Calculated properties

compound & space group & system & measured & theory & remark & result \\
\hline
LuTaO$_{4}$ (lutetium orthotantalate) & P2$_{1}$ & - & - & SCAN & - & theoretical minimum direct band gap 3.765 eV \\
Cd$_{4}$SSe$_{2}$Te & Pmm2 & [010] axis strained uniaxially by +2% & - & Stillinger-Weber (force field) & - & E(ε) − E(0) 2.448 meV atom⁻¹; uniaxial tensile stress (negative in compression) 1.390 GPa \\
CuI$_{2}$ (copper diiodide) & P4/mmm & - & - & PBE+D3(BJ) & - & a-axis length 5.187 Å; density 4.698 g/cm3; average nearest-neighbour interatomic distance 2.593 Å \\
Na$_{2}$TaNbO$_{6}$ & R3 & -1% isotropic strain within the (0001) plane & - & CHGNet 0.3.0 (machine-learned potential) & - & E(ε) − E(0) 1.418 meV atom⁻¹; mean in-plane stress σ$_{∥}$ (positive = tensile) -1.867 GPa \\
GaSc$_{3}$O$_{6}$ & R3 & - & - & PET-OMat-S (machine-learned potential) & - & volume per atom 11.5 Å3/atom \\
W3MoTe8 & Pm & at 1 GPa & - & PBE+D3(BJ) & - & average DOS within approximately ±0.4 eV of the Fermi level 0.312 states/eV per atom \\
In3PAs2 & C222 & - & - & r2SCAN+rVV10 & doubtful: it includes the strain energy of another functional's geometry & total energy with respect to the C2221-ordered phase 1.205 meV atom⁻¹ \\
ordered InSb$_{0.6}$As$_{0.4}$ & I$\bar{4}$m2 & - & - & PBEsol & doubtful: it includes the strain energy of another functional's geometry & heat of formation -0.09 eV per atom \\
NbZrO4 & P4/mmm & +2.4% uniaxial strain along [110] & - & PBE & - & theoretical E$_{g}$ 0.00 eV \\
Sc$_{2}$Sn$_{2}$O$_{7}$ & Fd$\bar{3}$m & - & - & PBEsol & - & reciprocal of the direction-averaged inverse hole effective mass 1.014 m_e \\
Sr$_{5}$V$_{3}$Fe$_{2}$O$_{15}$ & P$\bar{3}$m1 & - & - & PBE+U & - & largest single-site spin moment (m$_{max}$) 4.190 μ_B \\
ordered Ge$_{0.125}$Si$_{0.875}$C & P3m1 & - & - & HSE06@PBE & - & theoretical E$_{g}$ 2.79 eV \\
ordered Hf$_{0.5}$Zr$_{0.5}$N & P4/mmm & - & - & PBEsol & - & heat of formation -1.97 eV per atom \\
Pb$_{2}$SnSe$_{2}$Te & P3m1 & under an applied pressure of 1.5 GPa & - & PET-MAD-S 1.6 (machine-learned potential) & - & volume per atom 29.7 Å3/atom \\
TiCu & P3m1 & - & TiCu (P4/mmm): volume 14.08 Å³/atom (diffraction) & PBE & - & volume per atom 14.7 Å3/atom \\
CrVSe$_{4}$ & Imma & - & - & PBE & - & heat of formation -0.53 eV per atom \\